Computed values

Q: What does revPBE give for NaAuO in Cmme?
A: The mean atomic volume is 20.0 A^3/atom.

Q: What does PET-OMAD-S (machine-learned potential) give for Mg$_4$As$_2$O$_9$ in P$\bar{3}$c1?
A: The mean atomic volume is 10.0 A^3/atom.

Task: estimate the LDA result for tetragonal tin monoxide.
Answer: mean atomic volume 16.8 A^3/atom
In the lab, SnO (P4/nmm) shows a volume of 17.46 Å³/atom (diffraction).

Q: What does PET-OMAD-S (machine-learned potential) give for TaHfC$_2$ in P$\bar{6}$m2?
A: The mean atomic volume is 11.5 A^3/atom.

Q: What does PET-OMat-S (machine-learned potential) give for ordered Mg$_{0.5}$Cd$_{0.5}$Sn$_{0.5}$Ge$_{0.5}$O$_3$ in R3?
A: The mean atomic volume is 11.4 A^3/atom.

Task: estimate the MEAM (force field) result for Fe$_5$Co$_2$Ni$_3$ in P2/m (uniaxially strained by -1% along [010]).
Answer: mean atomic volume 11.4 A^3/atom

Q: What does GGA-PBEsol give for ordered Hg$_{0.25}$Zn$_{0.75}$S$_{0.5}$Se$_{0.5}$ in Cm (uniaxially strained by -1.5% along [100])?
A: The mean atomic volume is 22.0 A^3/atom.

Task: estimate the PET-OMat-S (machine-learned potential) result for CrNbVN$_3$ in P$\bar{6}$2m.
Answer: mean atomic volume 10.1 A^3/atom

Task: estimate the GFN1-xTB (tight binding) result for B1 gallium phosphide.
Answer: mean atomic volume 18.6 A^3/atom
Experimentally, GaP (F-43m) has a volume of 20.24 Å³/atom (diffraction).

Q: What does RPBE give for 4H-Ge in P63/mmc (started as P63/mmc)?
A: The mean atomic volume is 24.5 A^3/atom.
Experiment gives Ge (Fd-3m) a volume of 22.64 Å³/atom (298 K, diffraction).

Q: What does PET-OMat-S (machine-learned potential) give for BaNi2As2 in C2/m (+0.8% biaxial strain in the (001) plane)?
A: The mean atomic volume is 20.5 A^3/atom.

Task: estimate the r²SCAN result for Ge3Si5 in Cm.
Answer: mean atomic volume 21.0 A^3/atom

Task: estimate the r²SCAN result for MnPt$_5$Ni$_6$ in P4/mmm (biaxial ε$_∥$ = -2%, (001) plane).
Answer: mean atomic volume 12.8 A^3/atom

Q: What does MACE-MPA-0 (machine-learned potential) give for ordered CdS$_{0.25}$Se$_{0.25}$Te$_{0.5}$ in P3m1 (uniaxially strained by +2% along [0001])?
A: The mean atomic volume is 32.8 A^3/atom.

Q: What does GFN1-xTB (tight binding) give for rutile (titanium dioxide) (uniaxially strained by +4.5% along [110])?
A: The mean atomic volume is 9.6 A^3/atom.
In the lab, unstrained TiO2 (P42/mnm) shows a volume of 10.40 Å³/atom (diffraction).

Task: estimate the LDA result for AgInAsI in R3m.
Answer: mean atomic volume 29.8 A^3/atom

Task: estimate the PBE+U result for RbCr4F13 in I-4.
Answer: mean atomic volume 14.6 A^3/atom

Q: What does rev-vdW-DF2 give for Cd$_2$AgAl in F$\bar{4}$3m?
A: The mean atomic volume is 20.0 A^3/atom.

Task: estimate the GGA-PBE result for HfSiO$_4$ (hafnium silicate) in C2.
Answer: mean atomic volume 23.5 A^3/atom
In experiments on HfSiO4 (I41/amd), the volume is 10.73 Å³/atom (diffraction).

Task: estimate the GGA-PBE result for LaLi2In in Fm-3m (at 1 GPa).
Answer: mean atomic volume 22.3 A^3/atom

Task: estimate the WC result for NaMgSb in P4/nmm.
Answer: mean atomic volume 27.1 A^3/atom
As measured, NaMgSb (P4/nmm) has a volume of 27.57 Å³/atom (diffraction).

Q: What does MACE-MPA-0 (machine-learned potential) give for HfTa$_3$C$_2$O$_2$ in P3m1?
A: The mean atomic volume is 11.6 A^3/atom.

Q: What does PET-OMAD-S (machine-learned potential) give for Re$_3$B in Cmcm?
A: The mean atomic volume is 12.2 A^3/atom.
When it is measured, the volume is 12.21 Å³/atom (diffraction).

Task: estimate the PBE+D3(BJ) result for NaSbBr$_2$Cl$_2$ in Pm.
Answer: mean atomic volume 29.6 A^3/atom

Task: estimate the SevenNet-0 (machine-learned potential) result for SnHfSi$_2$O$_8$ in Pmmm.
Answer: mean atomic volume 10.5 A^3/atom

Q: What does GGA-PBEsol give for Ti2TaNbW4 in P2/m (+1.5% uniaxial strain along [100])?
A: The mean atomic volume is 16.1 A^3/atom.

Q: What does CHGNet 0.3.0 (machine-learned potential) give for MgZnAl4O8 in F-43m (at 5 GPa)?
A: The mean atomic volume is 9.5 A^3/atom.

Q: What does GGA-PBEsol give for HfZr$_2$TaSi$_4$ in Pmmm (at 1.5 gigapascals)?
A: The mean atomic volume is 16.7 A^3/atom.

Q: What does GGA-PBEsol give for Hg4S3Te in I-42m (-1.2% biaxial strain in the (001) plane)?
A: The mean atomic volume is 27.4 A^3/atom.

Task: estimate the SevenNet-l3i5 (machine-learned potential) result for layered perovskite Li$_2$SrTa$_2$O$_7$ in I4/mmm (biaxial ε$_∥$ = +2.4%, (001) plane).
Answer: mean atomic volume 12.5 A^3/atom
In experiments on unstrained Li2SrTa2O7 (I4/mmm), the volume is 11.83 Å³/atom (diffraction).

Q: What does r²SCAN give for ordered Ge$_{0.5}$Si$_{0.5}$O$_2$ in P321 (biaxial ε$_∥$ = -2%, (0001) plane)?
A: The mean atomic volume is 16.2 A^3/atom.

Task: estimate the PET-MAD-S 1.6 (machine-learned potential) result for Sr2TiNbO6 in P4/mmm (+0.5% biaxial strain in the (001) plane).
Answer: mean atomic volume 12.7 A^3/atom